DFT results

Lu2AuO2 (I4/mmm, No. 139)
functional: DFT-PBEsol
frequency of the lowest Γ-point optical mode (negative values denote imaginary frequencies): 50.47 1/cm
basal-plane resistivity due to electron-phonon scattering at 300 K: 12.59 micro-ohm cm
phonon-induced electrical resistivity in the c direction at 300 K: 767.2 micro-ohm cm
electron-phonon coupling strength λ: 0.344
electron MFP at 300 K: 11.35 nm

Ta3W5 (P4/mmm, No. 123)
functional: hybrid DFT (HSE06)
calculated Eg: 0.00 eV

CdSe (Cmc21)
functional: PET-OMAD-S (machine-learned potential)
atomic volume: 28.2 Å³ per atom
measured: CdSe (P63mc): volume = 28.05 Å³/atom (diffraction)

PoTeSe4 (C2, No. 5)
functional: r²SCAN+D3(BJ)
calculated Eg: 0.79 eV